DFT results

compound	symmetry	functional	bulk modulus [GPa]	lab value
samarium orthoaluminate (SmAlO₃)	Pnma	LAK	197	bulk modulus = 198 GPa (perovskite, isotropic aggregate)
AlB2-type zirconium diboride	-	revPBE+D3	255	bulk modulus = 215 GPa (AlB2 type)
rock-salt calcium selenide	Fm3̄m	PBE+D3	53	bulk modulus = 49 GPa (rock-salt)
Mg7Si4O14(OH)2	C2	DFT (LDA)	154	Mg1.75SiH0.5O4 (alloy, wadsleyite, Imma): bulk modulus = 153 GPa (single crystal, hydrous; K0' fixed at 4, single-crystal X-ray diffraction)
tetragonal zircon bismuth orthovanadate	-	optB86b-vdW	120	BiVO4 (C2/c): bulk modulus = 150 GPa
holmium orthovanadate (HoVO₄)	I4₁/amd	LAK	143	bulk modulus = 143 GPa (powder, high-pressure X-ray diffraction in argon)
FeSi-type cobalt monosilicide	-	r2SCAN0	216	bulk modulus = 207 GPa
pyrite-type platinum diarsenide	-	B3LYP	133	bulk modulus = 224 GPa (cubic pyrite, powder, synchrotron X-ray diffraction in diamond anvil cell)
CoFe2O4	Imma	DFT-r2SCAN	195	CoFe2O4 (Fd-3m): bulk modulus = 185.7 GPa (single crystal, from measured single-crystal elastic constants)
chalcopyrite ZnSnAs2	I-42d	optB86b-vdW	57	-
fluorite-type barium fluoride	-	DFT-r2SCAN	61	bulk modulus = 57.6 GPa
CrO₂Pd	R3̄m	rVV10	169	-